Calculated properties

compound & symmetry & case & method & remark & result & experiment \\
\hline
V-Co compound V2Co3 & No. 139 & at 8 GPa & PBEsol & - & lowest q = 0 optical phonon frequency ν_opt (minus sign if imaginary) 107.0 cm^-1 & - \\
HgSnCl6 & R-3 & - & r²SCAN & without LO-TO splitting & maximum zone-center phonon frequency (no LO-TO splitting) 307 cm^-1 & - \\
delafossite AgAlO2 & R-3m & +1.6% biaxial strain in the (10-10) plane & r2SCAN+D4 & without LO-TO splitting & maximum zone-center phonon frequency (no LO-TO splitting) 689 cm^-1 & unstrained AgAlO2 (3-layer polytype, R-3m): highest zone-centre phonon 711 cm⁻¹ (powder, Raman) \\
Hf2N2Se & No. 71 & - & HSE12 & - & calculated smallest valence-to-conduction band gap at the same k-point 3.235 eV & - \\